When vacancy-ordered double perovskite Cs2SnI6 is calculated with DFT (PBEsol), the bulk modulus B_0 is 11 GPa.
When B2 LuAu (Pm-3m) is calculated with DFT (PBEsol), the bulk modulus B_0 is 109 GPa.
We ran DFT (PBEsol) on Na4BrCl3 (Pm-3m) and found that its bulk modulus B_0 is 25 GPa.
We ran DFT (PBEsol) on TiMo (#221) and found that its bulk modulus B_0 is 186 GPa.
When zinc blende GaSb (#216) (pressure: 4 GPa) is calculated with PET-OMAD-S (machine-learned potential), the bulk modulus B_0 is 67 GPa. Measurements on GaSb (F-43m) at ambient pressure find a bulk modulus of 56.35 GPa (298 K, ultrasonic wave velocities).
When Nb3Ru2Al (#123) is calculated with PET-OMat-S (machine-learned potential), the bulk modulus B_0 is 174 GPa.
We ran DFT (PBEsol) on NaInS2 (#166) and found that its bulk modulus B_0 is 51 GPa.
We ran DFT (PBEsol) on ordered GaSb0.5P0.5 (#115) and found that its bulk modulus B_0 is 65 GPa.
We ran PET-OMAD-S (machine-learned potential) on ordered AlAs0.5P0.5 (#156) and found that its bulk modulus B_0 is 74 GPa.
We ran r2SCAN meta-GGA on Nb3Al5 (#123) and found that its bulk modulus B_0 is 143 GPa.
We ran DFT (PBEsol) on sphalerite (ZnS) and found that its bulk modulus B_0 is 79 GPa. When it is measured, the bulk modulus is 77.1 GPa.
When TiSiC2 (#115) (-2% (110) biaxial strain) is calculated with DFT (PBEsol), the bulk modulus B_0 is 199 GPa.